DFT results

compound	space group	system	method	remark	result	observed
trigonal Sn₃Si	#156	ε_biax = -3% in the (0001) plane	HSE03	doubtful: the step to a band edge, which was taken from another method's bands, may not hold here	calculated VBM–CBM gap 0.00 eV	-
K2NiF4-type strontium orthostannate	#139	-	PBEsol+SOC	-	calculated minimum direct band gap 2.869 eV	Sr2SnO4 (Cmce): optical gap 4.6 eV (roughly, at an unstated temperature, by optical absorption)
vacancy-ordered double perovskite cesium hexabromostannate	#225	-	GGA-PBEsol	-	unit-cell edge length a 10.81 Å; volumetric mass density 4.547 g/cc; ⟨d_NN⟩ 2.890 Å	a = 10.77 Å (K2PtCl6 type)
trigonal Sn₃C₂Ge	#156	under 2 GPa pressure	r²SCAN+rVV10	doubtful	DOS within ~0.4 eV of E_F 0.155 states/eV per atom	-
rhombohedral Y₄GaN₅	#166	-	SCAN	-	calculated VBM–CBM gap 0.99 eV	-
tetragonal ReNCl₄ (rhenium nitride tetrachloride)	#79	ε_[001] = +2.4%, uniaxial	r²SCAN+rVV10	-	mean transverse normal strain -0.653 %	-
monoclinic Sn₃Si₄C₅Ge₂	#8	-	GGA-PBEsol	-	calculated VBM–CBM gap 0.00 eV	-
hexagonal ScTe (scandium monotelluride)	#194	under uniaxial strain of +3% in the [0001] direction, other dimensions fixed	r²SCAN	-	E_strained − E_unstrained 6.724 meV atom⁻¹; uniaxial stress (+ tensile, − compressive) 2.843 GPa	-